AgAu4Ba2Sb3 [P-4m2, no. 115] by MS-B86bl => density of electronic states g(E) within roughly 0.4 eV on either side of the Fermi level 0.319 states/eV per atom
Hg2ZnSTe2 [I-4m2] by Stillinger-Weber (force field) (remark: without LO-TO splitting) => highest-frequency Γ mode without LO–TO splitting 332 cm^-1
Fe4Ge3Si [R3, no. 146] by DFT-PBEsol => density of electronic states g(E) within roughly 0.4 eV on either side of the Fermi level 0.865 states/eV per atom, DOS spin polarization near E_F -40.48 %, largest local spin magnetic moment μ_spin 1.087 μB, mixing energy relative to FeSi and FeGe in the P213 structure 21.43 meV per atom
La3Ni8Sn [Cm], neutral Sn-on-Ni antisite (site 3 of 4), 36-atom cell by DFT (LDA) => density of electronic states g(E) within roughly 0.4 eV on either side of the Fermi level 0.741 states/eV per atom
S3Se2TeZn6 [Cm, no. 8], neutral sulfur vacancy (site 1 of 3), 36-atom cell, from the pure elements by r²SCAN+D3(BJ)-ATM => energy of formation 4.1 eV
Sc2Si3 [Fdd2], (100) surface, 6.7 Å film by MS1 => electron work function 3.5 eV
CoMoNi2Si5 [I-4m2, no. 119], (100) surface plane, 5.6 Å film by vdW-DF2 => electron work function 4.9 eV
NbSi6TaW [Fmm2, no. 42], (010) surface plane, 8.0 Å film by DFT-HSE06 (remark: doubtful: it includes the strain energy of another functional's geometry) => surface formation energy 2.3 J/m^2
RhCo4Ga5 [P4/mmm] by HISS => calculated E_gap 0.0 eV
CuGeZr [Pnma, no. 62], scandium-on-zirconium substitution, 1 in 8 by DFT-PBEsol => density of electronic states g(E) within roughly 0.4 eV on either side of the Fermi level 0.446 states/eV per atom
Ca2MgNi2 [Immm], (100) surface, 8.3 Å film by DFT-r2SCAN => surface formation energy 1.0 J/m^2
AgAl6 [R-3m, no. 166] by DFT-PBEsol => single-crystal elastic constant C33 134.0 GPa, single-crystal elastic constant C44 38.96 GPa, VRH Poisson's ratio 0.344, polycrystalline longitudinal elastic wave velocity v_l 5.757 km s⁻¹, polycrystalline transverse sound velocity 2.806 km s⁻¹, θ_D from the mean sound velocity 370.9 K
Cu4Ga2MnTi [P4/mmm, no. 123], hafnium-on-titanium substitution, 1 in 4 by r²SCAN+rVV10 => substitution energy E_sub 0.1 eV
AuSnSb2 [Cmmm] by DFT-HSE06 => density of electronic states g(E) within roughly 0.2 eV on either side of the Fermi level 0.389 states/eV per atom, average v_F 10.68 10⁵ m/s
C4NZr5 [C2/m, no. 12], neutral zirconium vacancy (site 1 of 3), 30-atom cell, from the pure elements by DFT-HSE06 (remark: doubtful: it includes the strain energy of another functional's geometry) => energy of formation 10.3 eV
Fe4Ni [R-3m], (10-11) surface, 4.2 Å film by DFT-r2SCAN => density of electronic states g(E) within roughly 0.2 eV on either side of the Fermi level 0.890 states/eV per atom, DOS spin polarization near E_F -66.60 %, largest local spin magnetic moment μ_spin 3.087 μB
Ga5AlP2Sb4 [P1], neutral Ga vacancy (site 2 of 3), 24-atom cell, from the pure elements by DFT-r2SCAN => energy of formation 2.9 eV
Ni2Ti2Zn3 [R-3m, no. 166] by MACE-MPA-0 (machine-learned potential) => Voigt–Reuss–Hill shear modulus 28.61 GPa, aggregate Young's modulus Y (VRH) 79.24 GPa, single-crystal elastic constant C11 186.6 GPa, single-crystal elastic constant C12 116.5 GPa, single-crystal elastic constant C13 70.06 GPa, single-crystal elastic constant C33 159.4 GPa
CuHfNS [R-3m, no. 166], (11-20) surface plane, 9.0 Å film by DFT-PBEsol => calculated E_gap 0.8 eV
BaCa2Mg [P4mm] by PET-OMat-S (machine-learned potential) => E_form 0.0 eV atom⁻¹
CHf2Zn [R-3m, no. 166] by PET-MAD-S 1.6 (machine-learned potential) => atomic volume 16 Å3/atom
PtPd4Cu4 [I4/mmm] by r²SCAN+SOC => density of electronic states g(E) within roughly 0.2 eV on either side of the Fermi level 0.734 states/eV per atom
MgW4Ir5 [P4/mmm], (110) surface, 3.9 Å film by HISS (remark: doubtful: it includes the strain energy of another functional's geometry) => surface formation energy 3.5 J/m^2
SrWO4 [I41/amd] by rSCAN (remark: doubtful: it includes the strain energy of another functional's geometry) => E_form -2.8 eV atom⁻¹ [observed: SrWO4 (I41/a): formation enthalpy = -1639 kJ/mol (298 K, Barin's thermochemical tables)]